DFT results

GW (G0W0 from r2SCAN) gives Mg5 S1 Se4 [I4/mmm] (+1.5% biaxial strain in the (001) plane) a calculated Eg (direct) of 3.386 eV.
HSE06 predicts that cotunnite hafnium dioxide [Pnma] (-1.2% biaxial strain in the (001) plane) has a calculated Eg (direct) of 4.981 eV, a strain energy per atom of 4.226 meV per atom and an average in-plane stress (tensile positive) of -5.826 GPa. As measured, unstrained HfO2 (phase not stated) has a smallest direct gap of 5.9 eV.
DD-r2SCANH+SOC gives Na1 S2 Tl1 Zn1 [C2/m] (on the lattice of NaTlCdS2) a calculated Eg (direct) of 2.554 eV.
HSE06 gives cubic perovskite cesium magnesium trichloride [Pm-3m] a calculated Eg (direct) of 5.694 eV. As measured, CsMgCl3 (P63/mmc) has a band gap of 8.5 eV.
MN12-SX gives Bi2 Mg2 Sr1 [I4/mmm] (+1% biaxial strain in the (001) plane) a calculated Eg (direct) of 0.820 eV.
HSE06 predicts that Bi1 Cs1 Te2 [R3m] has a calculated Eg (direct) of 1.814 eV.
HSE12s gives Ag1 I1 K2 O1 [P4/mmm] (on the lattice of K2NaOI) a calculated Eg (direct) of 2.689 eV.
LC-ωPBE gives Be1 Se2 Zn1 [R3m] a calculated Eg (direct) of 8.186 eV.
r2SCAN+D3(BJ) predicts that I1 La1 Pt1 [P-3m1] has a calculated Eg (direct) of 1.387 eV.
HSE06 predicts that zinc metagermanate (ZnGeO3) [Amm2] (+2.4% uniaxial strain along [010]) has a calculated Eg (direct) of 3.351 eV.
GW (G0W0 from r2SCAN) gives Be1 Cd1 Hg1 S4 Zn1 [Pm] a calculated Eg (direct) of 2.499 eV.
DSH gives As1 P11 Sr4 [P1] (on the lattice of Ba4AsP11) a calculated Eg (direct) of 2.287 eV.
HSE06 predicts that Bi1 O5 V1 [C2/c] has a calculated Eg (direct) of 2.305 eV.
HSE06 gives N1 O1 P1 [P32] a calculated Eg (direct) of 7.422 eV.
B3LYP gives cuprite dicopper oxide (-1.5% uniaxial strain along [110]) a calculated Eg (direct) of 2.483 eV. Experiment gives unstrained Cu2O (cubic, Pn-3m) a band gap of 2.17 eV (298 K).
HSE06 gives Ac1 Cs2 La1 S3 Se1 [Pm] a calculated Eg (direct) of 3.300 eV.
r2SCAN predicts that barium trisulfide (BaS3) [P-421m] (+0.5% biaxial strain in the (001) plane) has a calculated Eg (direct) of 1.812 eV. Measurements on BaS3 (P-421m) find an optical gap of 2.6 eV (give or take 0.1, at room temperature, from a Tauc plot of transmittance, on a polycrystalline film).
GW (G0W0 from PBEsol) predicts that B-type scandium(III) oxide [C2/m] has a calculated Eg (direct) of 5.829 eV. In experiments on Sc2O3 (bixbyite, Ia-3), the band gap is 6.3 eV.
r2SCAN gives Na2BeGeSe3S [P1] (+1.5% biaxial strain in the (001) plane, other dimensions held) a calculated Eg (direct) of 2.680 eV.
PBEsol gives Cs1 Se4 Tl1 Y2 [P-6m2] (+1% uniaxial strain along [0001], other dimensions held) a calculated Eg (direct) of 2.161 eV.
rev-vdW-DF2 gives Ra1 Se3 Sr2 [P-3m1] a calculated Eg (direct) of 2.455 eV.
r2SCAN+D3(BJ)-ATM predicts that F8 Mg1 Y2 [C2/m] (-1.5% uniaxial strain along [010]) has a calculated Eg (direct) of 8.247 eV.
GW (G0W0 from PBE) gives H4PbNCl3 [R3] a calculated Eg (direct) of 4.582 eV.
r2SCAN+SOC predicts that FrLuTe2 [P63/mmc] has a calculated Eg (direct) of 1.711 eV.